* hexagonal GaInO₃ [#194], +1.5% [0001] uniaxial strain: PBEsol softest optical mode frequency at q = 0 (negative if unstable) 81.96 cm⁻¹, relative permittivity εr (electronic contribution, averaged over directions) 4.577, orientationally averaged refractive index in the long-wavelength limit 2.139
* black As: PBE+D3(BJ) unit cell dimension a 3.746 Å, unit cell dimension b 10.85 Å, lattice parameter c 4.267 Å, crystal density 5.741 g/cm³, mean nearest-neighbour distance 2.494 Å, shortest As nearest-neighbour distance 2.494 Å; vs experimental value: a = 3.65, b = 11, c = 4.47 Å (diffraction, on the paper's own axes), density = 5.577 g/cm³ (arsenolamprite, X-ray density)
* tetragonal Zr₂TaN₃ [#139]: LDA theoretical band gap Eg 0.0 eV
* tetragonal Zr₂ScKO₆ [#123]: PBEsol heat of formation -3.0 eV atom⁻¹
* rhombohedral SnAg₂ [#166]: PET-OMAD-S (machine-learned potential) heat of formation 0.1 eV atom⁻¹
* hexagonal WS₂ [#194], constrained to the WSe₂ lattice: HSE06 theoretical band gap Eg 1.1 eV; vs experimental value: unstrained WS2 (P63/mmc): band gap = 1.32 eV (indirect, bulk)
* monoclinic NiPdPt₂Si₄ [#6]: PBEsol heat of formation -0.7 eV atom⁻¹
* tetragonal Al₂CoRu [#123]: PBEsol V/N 12 Å³ per atom
* IrAl5Cu [P-6m2]: PBE (remark: doubtful: the k-mesh, or the interpolation on it, may be too coarse) crystal density 6.070 g/cm³, mean nearest-neighbour distance 2.650 Å, unit cell dimension a 2.877 Å, lattice parameter c 29.82 Å, ⟨dNN⟩ (Ir site, 12-fold coordination) 2.735 Å
* Bi₂OSe₂, two-dimensional crystal, constrained to the Bi₂OS₂ lattice: PBE theoretical band gap Eg 1.4 eV
* orthorhombic ordered Sn₀.₂₅Ge₀.₂₅Si₀.₅O₂ [#44]: MACE-MPA-0 (machine-learned potential) isotropic shear modulus μ (Hill approximation) 128.3 GPa, Young's modulus (Voigt–Reuss–Hill average) 324.6 GPa, ν_VRH 0.265, polycrystalline longitudinal elastic wave velocity vl 8.603 km s⁻¹, S-wave velocity of the polycrystalline material 4.867 km s⁻¹, Debye characteristic temperature from elastic data 758.5 K
* orthorhombic Hg₃CuS₄ [#25]: PBEsol V/N 23 Å³ per atom
* trigonal AlGa₂AsSb₂ [#156], (0001) plane strained biaxially by +0.5%: WC V/N 27 Å³ per atom
* rock-salt SrO [Fm-3m]: MS2 (remark: doubtful: it includes the strain energy of another functional's geometry) total energy with respect to the P63/mmc structure -87.84 meV atom⁻¹
* WSeTe, two-dimensional crystal: PBEsol (remark: doubtful) conduction band minimum below the vacuum level 3.9 eV
* hexagonal Cu₆PtRh [#187], (101̄0) plane strained biaxially by +1%: PBE density of states N(E) averaged over approximately EF ± 0.2 eV 0.576 states/eV per atom, total energy per atom referenced to zero strain 1.264 meV atom⁻¹, half-trace of the in-plane stress tensor (compression negative) 1.654 GPa
* monoclinic Ni₂FeTi₂Zr [#11], (001) plane strained biaxially by -1%: PBEsol first-shell Fe bond distance (max.) 2.964 Å, strain perpendicular to the (001) plane 1.119 %
* FePb2TaO6 [Pmna]: PBEsol+U (remark: not the ground state) theoretical band gap Eg 0.6 eV
* tetragonal TeBr₂ [#136]: LDA V/N 37 Å³ per atom
* rhombohedral In₂O₃: PBE crystal density 6.960 g/cm³, mean nearest-neighbour distance 2.156 Å, unit cell dimension a 5.577 Å, lattice parameter c 14.75 Å, shortest interatomic distance involving In 2.156 Å; vs experimental value: density = 7.31 g/cm³ (rhombohedral, calculated from the unit cell), a = 5.483, c = 14.493 Å (powder XRD)
* rhombohedral ScSbSe₂Te [#160]: r²SCAN+D3(BJ) softest optical mode frequency at q = 0 (negative if unstable) 48.68 cm⁻¹
* cubic VO [#221]: PBEsol density of states N(E) averaged over approximately EF ± 0.2 eV 0.591 states/eV per atom, isotropic shear modulus μ (Hill approximation) 164.9 GPa, Young's modulus (Voigt–Reuss–Hill average) 414.4 GPa, second-order elastic constant C11 623.4 GPa, second-order elastic constant C12 113.8 GPa, second-order elastic constant C44 122.3 GPa
* monoclinic ordered In₀.₃₇₅Ga₀.₅Al₀.₁₂₅As [#6]: PET-OMat-S (machine-learned potential) isotropic shear modulus μ (Hill approximation) 31.30 GPa, Young's modulus (Voigt–Reuss–Hill average) 78.97 GPa
* trigonal ordered In₀.₆₂₅Ga₀.₃₇₅Se₀.₇₅S₀.₂₅ [#156], +1.6% [0001] uniaxial strain: PBE+D3(BJ) me* 0.11 m_e
* trigonal WSSe [#156], (0001) plane strained biaxially by +2.4%: HSE06@PBE theoretical direct gap Eg,dir 1.422 eV; vs experimental value: WSSe (alloy, P63/mmc): optical gap = 1.77 eV (1 layer, micro-photoluminescence peak)
* MnFePdPt [Pmm2], on the lattice of MnFePdNi: PBEsol density of states N(E) averaged over approximately EF ± 0.2 eV 1.153 states/eV per atom, mean Fermi velocity ⟨vF⟩ 2.703 10⁵ m/s, spin polarization near the Fermi level 5.69 %, maximum local spin moment 2.988 Bohr magnetons
* tetragonal NbFePb₂O₆ [#123]: PBEsol V/N 12 Å³ per atom
* CuPt-ordered In2AsSb [R3m]: PBE V/N 33 Å³ per atom
* antiperovskite SnCa₃O [#221], (001) plane strained biaxially by +0.75%: PBE softest optical mode frequency at q = 0 (negative if unstable) 106.8 cm⁻¹
* hexagonal Zr₃C₂ [#194]: PBEsol heat of formation -0.8 eV atom⁻¹
* monoclinic SiWO₅ [#6], (001) plane strained biaxially by +1%: PBEsol total energy per atom referenced to zero strain 0.371 meV atom⁻¹, half-trace of the in-plane stress tensor (compression negative) 0.798 GPa
* β-Si₃N₄, (0001) plane strained biaxially by +1%: PBE orientationally averaged effective hole mass (harmonic average) 1.105 m_e, half-trace of the in-plane stress tensor (compression negative) 5.307 GPa